Calculated properties

* MgAuP [#62]: MACE-MPA-0 (machine-learned potential) (remark: without LO-TO splitting) top optical phonon 287 cm-1
* ordered Hf₀.₂₅Zr₀.₇₅S₂ [#15]: PBE+rVV10L hole mass (harmonic mean over directions) 0.326 m_e
* Cd₃CS [#47]: PBE energy of formation 0.47 eV/atom
* LiO₃Cl [#11]: HSE06@PBE computed smallest direct gap 6.801 eV
* In2AlNAs2 [Imm2], +1.2% shear strain between [001] and [010]: r2SCAN density of states within about 0.2 eV of the Fermi level 0.047 states/eV per atom, energy relative to the unstrained cell 0.427 meV/atom, shear stress 0.522 GPa
* spinel zirconium(IV) nitride: PBEsol volume 13.4 Å³/atom; vs observed: Zr3N4 (I-43d): volume 10.94 Å³/atom (diffraction)
* In₆AlSb₇ [#8]: PET-OMat-S (machine-learned potential) volume 35.5 Å³/atom
* Ga₂NP [#164], fixed Al₂NP cell: vdW-DF-cx computed band gap 0.00 eV